Simulation summary

formula  symmetry  case  method  remark  highest optical phonon frequency at Γ [cm⁻¹]  expt.
LuH2Cl  #166  cell parameters taken from LuH2Br  HSE06+D3(BJ)  without LO-TO splitting  1347  -
palladium diantimonide  #58  uniaxial ε_[010] = +2.4%, ε_⊥ = 0  PET-OMAD-S (machine-learned potential)  without LO-TO splitting  190  -
ordered Cd0.25Zn0.75Se0.25Te0.75  #160  at 2 gigapascals  r2SCAN+D3(BJ)  without LO-TO splitting  233  -
CdHgZn2S4  I-4  -  PBEsol  without LO-TO splitting  319  -
ordered K0.5Na0.5Mg0.25Zn0.75P  #42  uniaxially strained by +2% along [100]  PBEsol  without LO-TO splitting  336  -
LaAgSn  #186  -  HSE06  without LO-TO splitting  155  -
ordered Si0.5Ge0.5  #45  -  r²SCAN  without LO-TO splitting  423  Si0.5Ge0.5 (diamond-type random alloy, Fd-3m): highest zone-centre phonon = 490 cm⁻¹ (film, 300 K, Raman scattering)
LaIn2BiTe4  P2/m  +1.2% biaxial strain in the (001) plane  LDA  without LO-TO splitting  137  -
ScZr3Ga2  #115  -  PBEsol  without LO-TO splitting  257  -
In2Al3As3Bi2  Imm2  -  PBEsol  without LO-TO splitting  332  -
2H-cuprous aluminate  -  -3.6% (11-20) biaxial strain, out-of-plane dimension fixed  r2SCAN+D3(BJ)-ATM  without LO-TO splitting  943  unstrained CuAlO2 (delafossite, R-3m): highest zone-centre phonon = 767 cm⁻¹ (powder, Raman spectroscopy)
TaNb2P3  #44  -  PBEsol  without LO-TO splitting  399  -
Ag3BiS4  #121  -  PBEsol  without LO-TO splitting  261  -
Rb2MgSiO4  I-42m  -  MACE-MPA-0 (machine-learned potential)  without LO-TO splitting  825  -
NiAu5  Cmmm  -  SevenNet-l3i5 (machine-learned potential)  without LO-TO splitting  144  -
MgCu2Cd  Fm-3m  -  r²SCAN  without LO-TO splitting  254  -